Computed values

[DFT-PBE] AgAl (I41/amd), (001) surface, 12.5 Å film (remark: doubtful): near-Fermi-level density of states (DOS, window half-width ≈ 0.2 eV) = 0.452 states/eV per atom
[DFT-PBE] ε-FeSi (P213), (001) surface, 8.9 Å film (remark: doubtful): average nearest-neighbor distance = 2.296 Å, height difference between the highest and lowest nuclei in the film = 7.401 Å, minimum interatomic distance = 2.269 Å
[RPBE] vanadium dioxide, (100)-oriented film, about 11 Å thick, with Se for the outermost O: total magnetic moment per atom = 0.35 μ_B/atom
[PET-OMat-S (machine-learned potential)] B11 TiAg (P4/nmm), Li substituting for Ag, 1 in 16: substitution energy E_sub = -0.07 eV
[DFT-r2SCAN] Sc₂InN₃ (P-3m1): lattice constant a = 3.232 Å, lattice parameter c = 15.64 Å
[DFT-PBE] ZrGeTe (P4/nmm), (100) surface, 3.8 Å film: surface energy per unit area = 0.73 J m⁻²
[DFT-PBEsol] KLaFeTaO6 (P4mm), N substituting for O (site 1 of 4), 8.33% N (remark: not the ground state): near-Fermi-level density of states (DOS, window half-width ≈ 0.4 eV) = 0.273 states/eV per atom, spin polarization P close to the Fermi level = -56.23 %, total spin magnetic moment of the cell = 6.189 Bohr magnetons, largest local spin magnetic moment μ_spin = 2.450 Bohr magnetons
[HSE06@PBE] ordered SnS₀.₅Se₀.₅ (Pmc2₁): calculated direct gap E_g,dir = 1.196 eV
[MACE-MPA-0 (machine-learned potential)] GaAl4As5 (Cm), (010) surface, 8.0 Å film: surface energy per unit area = 0.63 J m⁻²
[PBE+D3(BJ)] NbWSe₄ (Pmn2₁): near-Fermi-level density of states (DOS, window half-width ≈ 0.4 eV) = 0.410 states/eV per atom
[DFT-PBEsol] magnesite (magnesium carbonate), neutral V_{C}, 30-atom cell, from the pure elements: ΔE_f = 10.27 eV
[DFT (LDA)] NbSe2 (P63/mmc), sheet, 1 layer: WF = 5.77 eV [expt.: NbSe2 (P63/mmc): work function 5.9 eV]
[DFT-PBEsol] 211 MAX phase vanadium aluminum carbide, Pb_{Al}, 1 in 8 (remark: doubtful: it includes the strain energy of another functional's geometry): substitution energy E_sub = 1.65 eV
[DFT (LDA)] TaSiAs (P4/nmm), (100) surface plane, 5.3 Å film: WF = 4.94 eV
[DFT-PBEsol] MgMnS3 (R-3), V substituting for Mn, 1 in 6: substitution energy E_sub = -0.56 eV
[DFT-PBEsol] TaW₃Si₈ (P4/mmm), neutral Oᵢ, 24-atom cell: near-Fermi-level density of states (DOS, window half-width ≈ 0.4 eV) = 0.194 states/eV per atom
[DFT (LDA)] YAl₃O₆ (R3), neutral Hᵢ, 40-atom cell: maximum displacement of a host atom from its unrelaxed position = 0.124 Å
[DFT-PBE] Co₃NiSi₄ (R3), neutral V_{Ni}, 32-atom cell: average outward displacement of the defect's nearest neighbors = -0.047 Å, maximum displacement of a host atom from its unrelaxed position = 0.103 Å
[DFT-r2SCAN] TaNbN2 (Cm), neutral Ta-on-Nb antisite (site 2 of 2), 24-atom cell: average outward displacement of the defect's nearest neighbors = -0.013 Å, maximum displacement of a host atom from its unrelaxed position = 0.014 Å
[SevenNet-l3i5+D3(BJ) (machine-learned potential)] Hg₃BiSbS₂Cl₈ (Cm): shear modulus (VRH average) = 9.44 GPa, Hill-averaged Young's modulus = 25.50 GPa, frequency of the highest optical mode at Γ in the computed cell = 333.0 cm^-1, Hg₃Bi₂S₂Cl₈–Hg₃Sb₂S₂Cl₈ mixing energy (C2/m endmembers as reference) = 0.705 meV per atom, Poisson's ratio ν_H in the Hill approximation = 0.351, polycrystalline longitudinal sound velocity = 2.777 km/s
[DFT (LDA)] WMoGeSi₃ (P4mm), neutral W_{Si} (next to 4 Ge, 4 Mo, 1 Si and 1 W), 24-atom cell: average outward displacement of the defect's nearest neighbors = 0.017 Å, maximum displacement of a host atom from its unrelaxed position = 0.032 Å
[DFT-PBEsol] TaWC₂ (P-6m2), neutral Ta_{W}, 32-atom cell, from the pure elements: ΔE_f = -1.12 eV
[vdW-DF-cx] RuPt (P-6m2), (11-20) surface, 5.5 Å film: WF = 5.11 eV
[DFT-r2SCAN] Cd₂ZnS₂Se (I-4m2): calculated band gap = 1.49 eV